cubic sodium hexafluorophosphate (Fm-3m) / DFT (PBEsol) (remark: without LO-TO splitting) / highest phonon wavenumber at q = 0 (without LO–TO splitting) 810 cm⁻¹
monoclinic Mo3GeSi5 (Cm) / DFT (PBE) / ΔH_f -0.42 eV/atom
tetragonal niobium(V) oxychloride (P42/mnm), at 3 GPa / DFT-LDA / CBM effective mass 0.93 mₑ
cadmium telluride, -1.2% biaxial strain in the (001) plane / PBE+D3(BJ) / calculated direct band gap 0.649 eV; vs lab value: unstrained CdTe (zincblende, F-43m): band gap = 1.43 eV (298 K)
palladium / WC / cell volume per atom 14.6 A^3/atom; vs lab value: volume = 14.75 Å³/atom (diffraction)
pyrite-type ruthenium disulphide (Pa-3) / DFT (PBEsol) / lowest zone-centre optic mode frequency (negative when imaginary) 179.0 cm⁻¹
rhombohedral silver ferrite (R-3m) / LAK / net magnetic moment μ 0.58 Bohr magnetons per atom
manganese diiodide, free-standing 2D crystal / LDA+U / maximum spin magnetic moment on a single atom 4.554 μ_B
rhombohedral ordered In0.5Al0.5P (R3m), -2.4% uniaxial strain along [11-20] / r²SCAN+rVV10 / CBM effective mass 0.36 mₑ
trigonal Ir2Ni2SiGe (P3m1) / DFT (PBE) / calculated density 12.77 g/cm3 / mean nearest-neighbour distance 2.435 Å / lattice constant a 4.129 Å / lattice constant c 5.308 Å / mean distance between the Ir site and its first-shell neighbors 2.696 Å
Mo3SSe3Te2, sheet, +1% biaxial strain in its plane / HSE06@PBE / calculated energy gap 1.85 eV
trigonal HfSn2S5Se (P3m1) / optB88-vdW / CBM effective mass 0.49 mₑ